Simulation summary

## BaCu2Se2 (space group Pnma), -1.5% biaxial strain in the (001) plane
HSE06 results
theoretical lowest direct band-gap energy E_dir: 1.750 eV
median energy of optical excitations: 5.484 eV
experiment: unstrained BaCu2Se2 (Pnma): band gap = 1.63 eV (diffuse reflectance)

## Ca2Ga2O5 (space group Ima2), under biaxial strain of +2% in the (001) plane, other dimensions fixed
HSEsol results
theoretical lowest direct band-gap energy E_dir: 3.470 eV

## Cs3AgH4 (space group Imm2)
TPSS results
theoretical lowest direct band-gap energy E_dir: 2.494 eV

## CsKSnF6 (space group P312), with the lattice vectors of CsTlSnF6
PBEsol0 results
theoretical lowest direct band-gap energy E_dir: 8.408 eV

## CdHg2S2Se (space group C2)
B3LYP results
theoretical lowest direct band-gap energy E_dir: 2.113 eV

## ordered Mg0.5Zn0.375Cd0.125Se (space group C2)
LDA results
theoretical lowest direct band-gap energy E_dir: 1.565 eV

## lead zinc tungstate (space group I4/m)
OFR2 results
theoretical lowest direct band-gap energy E_dir: 2.636 eV

## Mg2Cd2Zn3S7 (space group Cm)
evGW@r²SCAN results
theoretical lowest direct band-gap energy E_dir: 3.812 eV